First-principles data

compound	space group	case	method	atomic volume [Å³ per atom]	lab value
tetragonal TaNi6Cd	#123	(001) in-plane biaxial strain of -3%	DFT (r2SCAN)	12.0	-
rhombohedral CaAu4Bi2	#166	-	SOGGA	23.2	-
monoclinic ordered RbPt2Se0.5S2.5	#8	-	PET-OMat-S (machine-learned potential)	25.7	-
rock-salt YTe	Fm-3m	-	DFT (r2SCAN)	29.3	volume = 28.57 Å³/atom (diffraction)
β-NiMn	-	(001) in-plane biaxial strain of -0.5%	OFR2	12.1	unstrained NiMn (Pm-3m): volume = 13.23 Å³/atom (diffraction)
wurtzite ZnS	P63mc	-	DFT-PBEsol	19.3	volume = 19.81 Å³/atom (diffraction)
rhombohedral ZnTe	#160	-	MS2	28.0	ZnTe (F-43m): volume = 28.08 Å³/atom (diffraction)
tetragonal V3Co2Pt	#123	-	DFT (r2SCAN)	12.3	-
orthorhombic MoCo6Ti5	#65	-	PET-OMat-S (machine-learned potential)	13.3	-
AuBSe2	I-42d	-	AM05	18.6	-
tetragonal Sc2OsCu	#123	-	hybrid DFT (HSE06)	17.2	-
Ga2Al5P4As3	R3m	+1% biaxial strain in the (10-10) plane	PET-OMAD-S (machine-learned potential)	21.7	-
tetragonal MnRh2Ge4	#123	-	DFT-PBEsol	14.6	-
VSi2	I4/mmm	-	PET-OMat-S (machine-learned potential)	12.9	VSi2 (P6422): volume = 12.82 Å³/atom (diffraction)
tetragonal ordered PbMgS0.5Se1.5	#99	-	DFT-PBEsol	24.1	-
orthorhombic RuNiCu5Al	#25	P = 2 GPa	optPBE-vdW	12.4	-
Cs2ZnCl3F2	Amm2	+1% uniaxial strain along [010]	DFT-PBEsol	26.3	-
tetragonal Ba3GeS4	#123	-	DFT-PBEsol	29.1	-
beta-GaSe	P63/mmc	+0.5% uniaxial strain along [0001]	rev-vdW-DF2	25.1	unstrained GaSe (P63/mmc): volume = 24.24 Å³/atom (diffraction)
trigonal Ti3MoAl2	#164	+1.5% uniaxial strain parallel to [0001]	PET-OMAD-S (machine-learned potential)	15.7	-
TiAlMo12	P2/m	at 6 GPa	EAM (force field)	15.5	-
tetragonal Ti3Cu4	#139	-	DFT (r2SCAN)	13.7	volume = 13.86 Å³/atom (diffraction)
tetragonal ordered NaZn0.5Cd0.5As	#115	-	DFT-PBEsol	21.6	-
ZnAl2GeN4	Pm	-	DFT (r2SCAN)	10.9	-